| crystal | symmetry | case | method | remark | result | experiment |
|---|---|---|---|---|---|---|
| CuFeO2 | C2/m | - | vdW-DF-cx | - | net moment 0.00 μB/atom | CuFeO2 (delafossite, rhombohedral, R-3m): saturation moment per atom = 1.25 μB (powder, in a saturating field, 8 K, pulsed-field magnetization) |
| Pt₃Ge | I4/mcm, #140 | - | DFT-LDA | - | calculated band gap 0.00 eV | - |
| ordered Mg₀.₂Hg₀.₈S₀.₄Se₀.₆ | R3m, #160 | - | PET-OMat-S (machine-learned potential) | - | elastic constant C44 13.35 GPa; Poisson's ratio (Hill average) 0.344; longitudinal speed of sound in a polycrystal 3.138 km/s; transverse speed of sound in a polycrystal 1.532 km/s; elastic Debye temperature 167.9 K | - |
| CoFe₂Zn | P4mm, #99 | - | GGA-PBEsol | - | density 8.620 g/cm³; mean distance to the nearest neighbour 2.431 Å; lattice constant a 2.877 Å; lattice constant c 5.492 Å; mean distance from the Fe site to its 12 nearest neighbours 2.565 Å | - |
| CoPd₃Ni₃ | R3m, #160 | - | EAM (force field) | - | lowest optical phonon at the zone centre (negative if imaginary) 43.82 cm⁻¹ | - |
| BaGaGeF | P4/nmm, #129 | - | optB88-vdW | doubtful | density of states within about 0.2 eV of the Fermi level 0.123 states/eV per atom | - |
| ordered CdSe₀.₂Te₀.₈ | I4̄, #82 | - | GLLB-SC | - | hole mass (harmonic mean over directions) 0.206 m_e | - |
| gamma-Nb4N3 | I4/mmm | -1.5% uniaxial strain along [110] | r²SCAN | - | lattice constant a 4.376 Å; lattice constant c 8.634 Å; density 8.311 g/cm³; mean distance to the nearest neighbour 2.172 Å; shortest distance from Nb to its first shell of neighbours 2.158 Å; longest distance from Nb to its first shell of neighbours 2.238 Å | unstrained Nb4N3 (γ, I4/mmm): a = 4.386, c = 8.683 Å; unstrained NbN0.75 (alloy, γ, I4/mmm): density = 8.32 g/cm³ (pycnometric) |
| SnHg₂Mg₃Se₆ | C2, #5 | - | GGA-PBEsol | - | density of states within about 0.4 eV of the Fermi level 0.135 states/eV per atom | - |
| In₄BiSe₃ | I4/mmm, #139 | - | GGA-PBEsol | - | lowest optical phonon at the zone centre (negative if imaginary) 21.35 cm⁻¹ | - |
| Co₃Ni₂ | P4/mmm, #123 | +2.25% (110) biaxial strain, out-of-plane dimension fixed | HSE03 | - | density of states within about 0.2 eV of the Fermi level 0.492 states/eV per atom; spin polarisation near the Fermi level -54.25 %; largest spin moment on one atom 2.148 μB | - |
| inverse Heusler Ti₂FeGa | F4̄3m, #216 | uniaxially strained by +1.2% along [111] | SCAN | - | density of states within about 0.2 eV of the Fermi level 1.618 states/eV per atom; mean Fermi velocity 1.525 10⁵ m/s | - |
| Ti₂TaMoS₈ | Pmm2, #25 | - | GFN1-xTB (tight binding) | doubtful: it relaxed to a cell whose proportions differ from the given one's by over 8% | volume 17.0 Å³/atom | - |
| Au2HgSnS2Te2 | Fmm2 | - | PET-MAD-S 1.6 (machine-learned potential) | - | energy of formation -0.10 eV/atom | - |
| AgLiMnAsTe₄ | I4̄, #82 | - | BEEF-vdW | - | density of states within about 0.2 eV of the Fermi level 0.232 states/eV per atom; spin polarisation near the Fermi level 26.17 %; largest spin moment on one atom 4.023 μB | - |
| BaAl₂ZrO₆ | P2₁/c, #14 | ε_biax = +1.2% in the (001) plane | r²SCAN | doubtful | mean electron mass 0.51 m_e | - |
| ordered Sn₀.₅Si₀.₅O₂ | P6₃, #173 | - | HSE | - | calculated band gap 5.07 eV | - |
| Pt₂ZnGa₂ | P3̄m1, #164 | - | rev-vdW-DF2 | - | density of states within about 0.2 eV of the Fermi level 0.300 states/eV per atom | - |
| CrMn₂Pd | Fm3̄m, #225 | - | PBEsol+SOC | - | calculated band gap 0.00 eV | - |
| C₄H₄GaI₃N₂ | P1̄, #2 | ε_biax = -0.8% in the (001) plane | DFT-LDA | doubtful | hole mass (harmonic mean over directions) 1.929 m_e | - |
| Pb₄SnSe₄Te | R3m, #160 | - | GFN1-xTB (tight binding) | without LO-TO splitting | top optical phonon 203 cm-1 | - |
| Ta3TeSe5 | Cm | - | BEEF-vdW | doubtful: it includes the strain energy of another functional's geometry | energy of formation -0.67 eV/atom | - |
| Cd₂GaBiO₆ | R3, #146 | - | vdW-DF2 | - | lowest optical phonon at the zone centre (negative if imaginary) 89.86 cm⁻¹ | - |
| D03-ordered Fe₃Al | - | uniaxial ε_[110] = +1.5%, ε⊥ = 0 | HSE | - | density of states within about 0.2 eV of the Fermi level 0.374 states/eV per atom; spin polarisation near the Fermi level -36.70 %; largest spin moment on one atom 2.919 μB | unstrained Fe3Al (ordered bcc, Fm-3m): ordered moment = 2.14 μB (for Fe, Fe site with eight Fe neighbours) |